Calculated properties

| Crystal | Symmetry | System | Theory | Remark | Result | measured |
|---|---|---|---|---|---|---|
| Mg2In7(10-11) | P-31m, no. 162 | 8.4 Å thick | LDA | doubtful | electronic density of states near the Fermi level (within about 0.2 eV) 0.433 states/eV per atom | - |
| Nb2CSe2 | R-3m, no. 166 | isolated sheet, 2-layer slab | rVV10 | - | electronic density of states near the Fermi level (within about 0.2 eV) 0.243 states/eV per atom | - |
| USbAsO6 | Cm, no. 8 | isolated sheet, 2-layer slab | rVV10+U | doubtful | electron affinity 3.57 eV | - |
| La3Cu2Zn(110) | P4/mmm, no. 123 | 5.1 Å thick | r2SCAN | - | surface energy 0.84 J m-2 | - |
| TiVGe | I4/mmm | - | PBEsol | - | lowest ω_opt(Γ) (< 0 if imaginary) 132.5 cm-1 | - |
| Sr3GeO | Imma, no. 74 | silicon atom occupying a germanium lattice site, 1/8 substitution | HISS | - | computed largest Eg near the Fermi energy 0.855 eV; computed HOMO-LUMO energy gap ΔEHL 0.855 eV | - |
| LaYAgZn(110) | F-43m, no. 216 | 12.9 Å thick | HSEsol | - | electron work function 3.20 eV | - |
| ZrIrCuAl(110) | F-43m, no. 216 | 6.6 Å thick | LDA | - | electronic density of states near the Fermi level (within about 0.2 eV) 0.625 states/eV per atom | - |
| Cd2Sn2BiSb3 | C2 | - | PBEsol | - | atomic volume 35.0 Å^3/atom | - |
| Mn2Ni2PdCu | I4/mmm | - | r2SCAN | - | E_f -0.23 eV per atom | - |
| CaRuCuSi2(100) | I-4m2, no. 119 | 11.9 Å thick | r2SCAN+SOC | - | surface energy 1.54 J m-2 | - |
| Zr5Ti3N8 | Cmm2 | neutral Ti vacancy (site 1 of 2), 32-atom cell | r2SCAN | - | electronic density of states near the Fermi level (within about 0.4 eV) 0.329 states/eV per atom | - |
| HfAu6In | C2/m, no. 12 | neutral gold on the indium site, supercell size: 32 atoms | HSE12 | - | electronic density of states near the Fermi level (within about 0.4 eV) 0.221 states/eV per atom | - |
| Pd4In3 | R-3, no. 148 | tin atom occupying an indium lattice site, 1/12 substitution | HSE06 | - | substitution energy E_sub 0.05 eV | - |
| CoBr2 | P-3m1, no. 164 | isolated sheet, 4-layer slab | HSE06 | - | computed E_gap 3.44 eV | CoBr2 (P-3m1): band gap 3.0 eV (film, 1 layer, scanning tunnelling spectroscopy) |
| Mg3Al2SiO8 | Cm, no. 8 | - | PBEsol | - | electron effective mass m* 0.35 mₑ | - |